Ga4NAs2Sb (space group I-42m) by PBEsol => lowest Γ-point phonon frequency excluding acoustic modes (imaginary reported as negative) 74.71 cm^-1
barium strontium tungsten oxide Ba2SrWO6 (space group I4/m) by PBEsol (remark: without LO-TO splitting) => maximum zone-center phonon frequency (no LO-TO splitting) 802 cm^-1
Li3NbO4 (space group C2/m) by WC => E_form -2.51 eV per atom
tin mercury selenide SnHgSe2 (space group Pmmn) by LDA => optical reflectance for 589 nm light 56.22 %, real part of the complex refractive index at 589 nm 4.202, real part of the complex refractive index at 193 nm 1.298, imaginary part of the refractive index at 193 nm 1.807, lowest Γ-point phonon frequency excluding acoustic modes (imaginary reported as negative) -45.51 cm^-1
MgMnO2 (space group P4/mmm) by HSE12s (remark: not the ground state) => net magnetic moment μ 1.25 μ_B/atom
magnesium titanium oxide Mg2TiO4 (space group Imma) by r2SCAN (remark: without LO-TO splitting) => maximum zone-center phonon frequency (no LO-TO splitting) 815 cm^-1; vs experimental value: Mg2TiO4 (alloy, Fd-3m): highest zone-centre phonon 728 cm⁻¹ (Raman spectroscopy)
ZnAsSe2S (space group P-1), in the unit cell of ZnPSe2S by DD-RSH-CAM => calculated energy gap 2.11 eV
potassium aluminum sulfide KAlS2 (space group P-4m2) by r2SCAN (remark: without LO-TO splitting) => maximum zone-center phonon frequency (no LO-TO splitting) 481 cm^-1